Q: What does HSE03 give for chalcopyrite AgAlSe₂ [I-42d, #122] (-0.5% strain applied along the [001] axis)?
A: The calculated energy band gap is 2.13 eV.
Experimentally, unstrained AgAlSe2 (I-42d) has a band gap of 2.55 eV.

Task: estimate the PBEsol+DMFT result for Nb3TaRu4 [P4/mmm].
Answer: calculated energy band gap 0.00 eV

Q: What does HSE03 give for Sc₃Zn₄ [I4/mmm, #139]?
A: The calculated energy band gap is 0.00 eV.

Q: What does r²SCAN give for In3S4 [Fd-3m] (+1% uniaxial strain along [001], other dimensions held)?
A: The calculated energy band gap is 0.00 eV.

Task: estimate the GGA-PBEsol result for Ge₅Se₅S [Cm, #8].
Answer: calculated energy band gap 0.00 eV

Q: What does r²SCAN give for Sr2ZrIrO6 [C2/m] (at 6 GPa)?
A: The calculated energy band gap is 0.00 eV.

Q: What does r²SCAN give for Mg₂La₂Sb₂O [I4/mmm, #139]?
A: The calculated energy band gap is 0.00 eV.

Task: estimate the r²SCAN result for rock-salt YN [Fm-3m] (+2% uniaxial strain along [001], other dimensions held).
Answer: calculated energy band gap 0.57 eV
In experiments on unstrained YN (Fm-3m), the band gap is 1.5 eV.

Task: estimate the HSE result for Ta5Cr3 [P4/mmm] (on the lattice of Ta5Mo3).
Answer: calculated energy band gap 0.00 eV

Q: What does HSE12s give for In₆Al₂O [Fm-3m, #225]?
A: The calculated energy band gap is 0.00 eV.

Task: estimate the r²SCAN result for V₈CrMo [C2/m, #12].
Answer: calculated energy band gap 0.00 eV

Q: What does LDA give for Ni₃In₂Bi [P6/mmm, #191] (ordering with P6/mmm symmetry, 33% of pairs unlike)?
A: The calculated energy band gap is 0.00 eV.